* η-AuSn4 (space group No. 68), (001) biaxial strain, ε = +1%: MACE-MPA-0 (machine-learned potential) volume per atom 26.4 A^3/atom; vs experimental value: unstrained AuSn4 (Aea2): volume = 24.84 Å³/atom (diffraction)
* Sr2TiTaO6 (space group No. 123): PBE volume per atom 12.9 A^3/atom
* MnRhLi2 (space group No. 225), under 3 GPa: PBE volume per atom 12.7 A^3/atom
* Ca2ScNbO6 (space group P4/mmm): PBEsol volume per atom 12.7 A^3/atom